DFT results

Calculations on Ge5 Si6 Sn1 (P3m1) (+1% uniaxial strain along [0001]) with DFT (PBEsol) yield a cell volume per atom of 22.4 Å³ per atom.

With MEAM (force field), we obtain for Fe3 Mn1 (C2/m) (-1% biaxial strain in the (001) plane) a cell volume per atom of 11.8 Å³ per atom.

With DFT (PBE), we obtain for In3Sn (Cmmm) (+1.5% biaxial strain in the (010) plane) a DOS within ~0.2 eV of E_F of 0.484 states/eV per atom, a total energy per atom referenced to zero strain of 2.504 meV per atom and an average in-plane stress (σ_xx + σ_yy)/2 (tensile > 0) of 0.870 GPa.

With DFT-LDA, we obtain for a sheet of O2 W1 an E_vac − E_CBM of 5.15 eV.

With DFT (PBEsol), we obtain for Hf2 Nb1 Si4 Ti1 (Pmmm) a cell volume per atom of 15.9 Å³ per atom.

Calculations on La1 Si2 Zn3 (P6/mmm) (started as P63/mcm) with DFT (PBEsol) yield a cell volume per atom of 17.6 Å³ per atom.

With SevenNet-0 (machine-learned potential), we obtain for KSn2 (Fd-3m) a compression modulus of 31 GPa.

With rigid-ion Morse (force field), we obtain for BaSrTi2O6 (Cm) (+2% biaxial strain in the (001) plane, other dimensions held) (remark: doubtful) a lowest zone-centre optic mode frequency (negative when imaginary) of 108.0 cm-1.

With r2SCAN meta-GGA, we obtain for a sheet of Te2 W1 (remark: without LO-TO splitting) an ω_max(Γ) of 245 cm-1.

Calculations on Mn1 O2 (Pa-3) (no spin) with DFT (PBEsol) yield a unit-cell edge length a of 4.580 angstrom, a mass density of 6.011 g/cm^3 and an average distance from each atom to its closest neighbor of 1.875 angstrom. In the lab, Mn1 O2 (pyrolusite, P42/mnm) shows a density of 5.234 g/cm³ (X-ray).

With GW (G₀W₀@PBE), we obtain for ordered In₀.₅Al₀.₅P (P-4m2) (+0.5% uniaxial strain along [001]) a calculated electronic band gap of 2.23 eV. In experiments on In0.5Al0.5P (alloy, F-43m), the smallest direct gap is 2.69 eV (film, 5 K).

With DFT (PBE), we obtain for Bi1 Fe1 Mn1 O6 Sr1 (R3) a largest local magnetic moment (spin contribution) of 3.807 μB.

Calculations on Mn2 O15 Rh3 Sr6 (R32) with PBE+U yield a unit-cell edge length a of 9.653 angstrom and a c of 13.27 angstrom.

With MACE-MPA-0 (machine-learned potential), we obtain for B1 Hf2 O1 (R-3m) a formation enthalpy of -1.69 eV/atom.

With DFT (PBE), we obtain for ordered Sn₀.₂Si₀.₈C (P3m1) (+1.12% shear strain between [1-100] and [11-20]) (remark: doubtful) an electron effective mass of 0.34 m₀.

With PET-MAD-S 1.6+D3(BJ) (machine-learned potential), we obtain for a sheet of Bi1 Sb3 Se2 Te4 (+0.5% biaxial strain in its plane) a total energy per atom referenced to zero strain of 0.313 meV per atom and an average in-plane stress (tensile positive) of 0.337 N/m.

With rev-vdW-DF2, we obtain for As2 Ge2 Te5 (P-3m1) (at 2 GPa) a unit-cell edge length a of 4.107 angstrom, a c of 16.33 angstrom, a mass density of 6.495 g/cm^3, an average distance from each atom to its closest neighbor of 2.891 angstrom, a minimum first-shell distance around Ge of 2.927 angstrom and a longest Ge bond length in the first coordination shell of 2.950 angstrom. In experiments on As2 Ge2 Te5 (trigonal, P-3m1) at ambient pressure, a = 4.084, c = 17.01 Å and the density is 6.3 g/cm³ (X-ray density).

With r2SCAN meta-GGA, we obtain for Cu3AgN (Pm-3m) (remark: doubtful) a DOS within ~0.4 eV of E_F of 0.308 states/eV per atom.

Calculations on ordered Zr₀.₅Ti₀.₅O₂ (Cmmm) (+0.5% biaxial strain in the (001) plane) with DFT (PBEsol) yield a longest Ti bond length in the first coordination shell of 1.992 angstrom and a (001) out-of-plane strain of -0.332 %.

With optB88-vdW, we obtain for Li3AsO4 (Pmn21) a m_h* (harmonic average over directions) of 2.915 m₀.

With DFT (PBEsol), we obtain for ordered W₀.₂₅Mo₀.₇₅Si₂ (C2/m) (-0.8% biaxial strain in the (001) plane) a DOS within ~0.4 eV of E_F of 0.117 states/eV per atom, a total energy per atom referenced to zero strain of 2.894 meV per atom and an average in-plane stress (σ_xx + σ_yy)/2 (tensile > 0) of -4.294 GPa.

Calculations on S1 Se3 Si1 Sn1 (P3m1) with r2SCAN+D3(BJ) yield a m_h* (harmonic average over directions) of 0.524 m₀.

With SevenNet-0 (machine-learned potential), we obtain for F3 H1 Hg1 Mg1 (Cmcm) a formation enthalpy of -1.77 eV/atom.

Calculations on Lu2 Ni1 S6 Si1 (P4/mmm) with DFT (PBEsol) yield a cell volume per atom of 17.7 Å³ per atom.

With WC, we obtain for Ga1 In1 O6 Zn3 (R3m) (at 12 GPa) an electron effective mass of 0.20 m₀. Measurements on Ga1 In1 O6 Zn3 (R-3m) at ambient pressure find an electron mass of 0.2 m_e (Seebeck coefficient against carrier density).

With revPBE, we obtain for ordered Hf₀.₅Zr₀.₅O₂ (Pc) (at 1.5 GPa) a calculated minimum direct energy gap of 3.895 eV.

With GW (G₀W₀@PBE), we obtain for H2 O1 (P4₂nm) a calculated electronic band gap of 9.01 eV. In experiments on H2 O1 (ice, P63/mmc), the optical gap is 7.4 eV (ultraviolet absorption edge).

Calculations on Ca1 Cr1 Nb1 O5 (C2/c) with r2SCAN meta-GGA yield a magnetic moment of 0.00 Bohr magnetons per atom.

Calculations on SrCaRu2O6 (P4/mmm) with DFT (PBEsol) (remark: doubtful: it includes the strain energy of another functional's geometry) yield a formation enthalpy of -1.79 eV/atom.

Calculations on As2 Ga3 Sb1 (I-4m2) with DFT (PBE) yield a mass density of 5.155 g/cm^3, an average distance from each atom to its closest neighbor of 2.540 angstrom, a unit-cell edge length a of 4.183 angstrom, a c of 17.70 angstrom and a Sb-site bond length averaged over the 4 nearest neighbours of 2.642 angstrom.

Calculations on Cd1 Se1 Te1 Zn1 (R3m) with DFT (PBEsol) yield a formation enthalpy of -0.30 eV/atom.

Calculations on H2 K1 Li1 Se2 (P-4m2) with DFT (PBEsol) yield a m_h* (harmonic average over directions) of 0.911 m₀.